Simulation summary

ordered Hf₀.₅Ti₀.₅GeO₄ in Cm, No. 8 by r2SCAN → calculated direct band gap 3.208 eV
CdHgSSe in R3m by Stillinger-Weber (force field) → cell volume per atom 26.4 A^3/atom
Fe₃CoNi in Fmm2, No. 42 by PET-OMat-S (machine-learned potential) → lowest q = 0 optical phonon frequency ν_opt (minus sign if imaginary) 47.04 cm⁻¹
MgO in F-43m by GW (G₀W₀@PBE) → calculated direct band gap 5.958 eV [measured: MgO (Fm-3m): band gap = 7.8 eV (direct)]
TiPt₃Si₃Ge in Pm, No. 6 by vdW-DF-cx → cell volume per atom 15.8 A^3/atom
ordered Sn₀.₅Si₀.₅O₂ in Cmmm, No. 65, sheared by +6.75% between the [100] and [010] axes by HSE06@PBE → calculated energy band gap 4.09 eV
Li₂AuAs in Fm3̄m, No. 225 by r²SCAN+D3(BJ) → ΔHf -0.53 eV per atom
21R-carborundum, +1.5% uniaxial strain parallel to [0001] by PBEsol → conduction-band effective mass 0.51 m0 [measured: unstrained SiC (phase not stated): electron mass = 0.6 m_e (mean value)]
Al₂Pb in Fm3̄m, No. 225 by PBE → cell volume per atom 27.8 A^3/atom
SrAl₂ZrO₆ in I4̄2m, No. 121 by PBEsol → reciprocal of the direction-averaged inverse hole effective mass 0.975 m0
silicon(IV) oxide (SiO₂) in C2/c, No. 15 by PBEsol → calculated energy band gap 5.65 eV [measured: SiO2 (amorphous): band gap = 8.9 eV (approximate)]
ordered CdS₀.₈Te₀.₂ in R3m, No. 160, +1.5% uniaxial strain parallel to [0001] by PBEsol → cell volume per atom 26.7 A^3/atom
ScZnInO₄ in R3m, No. 160, -2.4% uniaxial strain parallel to [112̄0] by PBE0 → calculated energy band gap 4.15 eV
WTa₃Se₂Te₆ in P3m1, No. 156 by rev-vdW-DF2 → ΔHf -0.35 eV per atom
PdNi in Fd3̄m, No. 227 by EAM (force field) → cell volume per atom 13.2 A^3/atom
WTi₄C₅ in R3̄m, No. 166, (101̄0) plane strained biaxially by +3%, remaining dimensions unchanged by PBE → calculated energy band gap 0.00 eV
TiTaSi₂ in Pmm2, No. 25 by PBEsol → cell volume per atom 14.9 A^3/atom
cubic Mn₃Ga in Fm3̄m, No. 225 by PBE (remark: not the ground state) → cell volume per atom 11.9 A^3/atom
cubic perovskite strontium ferrate(IV), collinear AFM, moments changing sign from one (111) plane to the next by PBEsol → cell volume per atom 11.0 A^3/atom
Ni in Fm-3m, spins alternating (111) planes by PBE → magnetic moment per atom 0.00 μ_B/atom [measured: Ni (Fm-3m): saturation moment per atom = 0.616 μB]
PbBi₂TiO₆ in R3, No. 146, +1% equibiaxial strain in (0001) by r2SCAN → reciprocal of the direction-averaged inverse hole effective mass 0.860 m0, strain energy 1.962 meV per atom, mean in-plane normal stress in the tension-positive convention 2.214 GPa
Ti₂CO₂ in I4̄m2, No. 119, under 12 GPa by PBEsol → volume change -12.84 %
MgCdW2O6 in Pmn21 by PBEsol → cell volume per atom 10.8 A^3/atom
ordered Ge₀.₂Si₀.₈ in C2/m, No. 12 by PBE → calculated direct band gap 0.923 eV
ordered InTe₀.₅S₀.₅ in Fdd2, No. 43 by PBEsol → conduction-band effective mass 0.48 m0
gallium monophosphide (GaP) by GFN1-xTB (tight binding) → cell volume per atom 22.5 A^3/atom [measured: volume = 20.24 Å³/atom (diffraction)]
PbSnSSe in Pm, No. 6, (001) plane strained biaxially by -3%, remaining dimensions unchanged by B3PW91 → calculated direct band gap 1.572 eV
AlH3 in R-3c, -0.75% biaxial strain in the (10-10) plane by revPBE → strain energy 0.879 meV per atom, mean in-plane normal stress in the tension-positive convention -0.758 GPa
lead zirconium oxide (PbZrO₃) in Pm3̄m, No. 221, constrained to the PbTiO₃ lattice by PBEsol → calculated direct band gap 2.300 eV
Sr₂TiNbO₆ in P4/mmm, No. 123 by r2SCAN → density ρ 5.424 g/cm^3, mean distance to the closest neighbouring atom 2.135 Å, lattice parameter a 3.982 Å, unit-cell edge length c 7.956 Å, average distance from the Ti site to its 6 nearest neighbors 1.986 Å
PbSi₂N₄ in Pm, No. 6, under 10 GPa by PBEsol → conduction-band effective mass 0.33 m0
Ga₃N₂Sb in I4̄m2, No. 119 by PBEsol → cell volume per atom 16.2 A^3/atom